{"formula": "Sr4TeS3", "sg": "Pm-3m", "xc": "vdW-DF3-opt1", "V/N [Å³ per atom]": 29.2}
{"formula": "Mo₃S₂SeTe₃", "sg": "Cm", "xc": "PET-OMAD-S+D3(BJ) (machine-learned potential)", "V/N [Å³ per atom]": 19.8}
{"formula": "α-CO", "case": "at 0.5 GPa", "xc": "HSE06+D3", "remark": "doubtful: two programs disagree under rVV10", "V/N [Å³ per atom]": 19.9}
{"formula": "ScTiMn4", "sg": "F-43m", "xc": "r²SCAN", "remark": "doubtful", "V/N [Å³ per atom]": 13.5}
{"formula": "ordered In₀.₇₅Al₀.₂₅Sb", "sg": "R3m", "xc": "PBEsol", "V/N [Å³ per atom]": 33.2}
{"formula": "In₆P₃AsSb₂", "sg": "P3m1", "case": "-1% uniaxial strain along [1-100]", "xc": "PET-OMat-S (machine-learned potential)", "V/N [Å³ per atom]": 30.1}
{"formula": "MgGdPtGe2", "sg": "I-4m2", "xc": "r²SCAN", "V/N [Å³ per atom]": 18.9}
{"formula": "MgLi₃Sc₈", "sg": "Cm", "xc": "r²SCAN", "V/N [Å³ per atom]": 23.1}
{"formula": "SrPdAg4", "sg": "P-6m2", "xc": "PBEsol", "V/N [Å³ per atom]": 20.1}
{"formula": "hexagonal La₂O₃", "xc": "LDA", "V/N [Å³ per atom]": 15.6, "measured": "La2O3 (Ia-3): volume 18.62 Å³/atom (diffraction)"}
{"formula": "CdK₄As₂", "sg": "R3̄m", "xc": "PBEsol", "V/N [Å³ per atom]": 37.3, "measured": "volume 38.42 Å³/atom (diffraction)"}
{"formula": "zinc-blende GaBi", "sg": "F-43m", "xc": "LDA", "V/N [Å³ per atom]": 30.5}
{"formula": "AuLaSi", "sg": "Pmma", "xc": "PBEsol", "V/N [Å³ per atom]": 22.6}
{"formula": "GaTe", "sg": "Cm", "xc": "rVV10", "V/N [Å³ per atom]": 31.6, "measured": "GaTe (C2/m): volume 29.94 Å³/atom (diffraction)"}
{"formula": "AlMg₂In₃Y₃La₃", "sg": "Imm2", "xc": "PBEsol", "V/N [Å³ per atom]": 27.2}
{"formula": "zinc blende GeC", "sg": "F4̄3m", "xc": "r²SCAN", "V/N [Å³ per atom]": 11.9}